At the r2SCAN level, CaGeO3 (space group Cmcm) shows a calculated band-gap energy of 3.5 eV.

According to PBEsol, Au3VY2 (space group #166) has a transverse wave speed c_T in a polycrystalline solid of 1.797 km s⁻¹ and a θ_D from the mean sound velocity of 221.8 K.

According to r2SCAN, rhombohedral potassium niobate has a lowest optical phonon frequency at Γ (imaginary shown as negative) of 187.0 cm-1, an average lattice thermal conductivity at 300 K of 9.796 W/(m·K), an in-plane (⊥ c) lattice thermal conductivity at 300 K of 10.24 W/(m·K), a c-axis κ_lat at 300 K of 8.901 W/(m·K) and an orientation-averaged phonon thermal conductivity at 300 K for isotopically pure material of 9.866 W/(m·K). Experiment gives KNbO3 (orthorhombic, Amm2) a thermal conductivity of 4 W/(m K).

At the r2SCAN level, antiperovskite Mn3CuN (space group Pm-3m) (remark: not the ground state) shows a lattice parameter along the a axis of 3.935 Å, a calculated density of 6.603 g/cm³ and a mean nearest-neighbour (NN) spacing of 2.131 Å. Experiment gives Mn3CuN (Pm-3m) a = 3.906 Å (295 K).